Computed values

r2SCAN predicts that CoNiSi4 in C2/m, monoclinic (remark: doubtful: it includes the strain energy of another functional's geometry) has a formation energy of -0.43 eV per atom.

Experiment gives Sn3N4 (Fd-3m) an ionisation energy of 5.9 eV (film). r2SCAN predicts that a (0001)-oriented surface of β-tritin tetranitride (6.9 Å thick) has an ionization energy of 6.07 eV.

PET-OMAD-S (machine-learned potential) predicts that a neutral V(O) center in cassiterite (tin(IV) oxide) (24-atom supercell, Sn-rich conditions) has a formation energy of 1.63 eV.

LDA gives an In(Ge) center in As2Ge2Te5 in P-3m1, trigonal (substitution level 1/8) a calculated gap between filled and empty levels of 0.000 eV.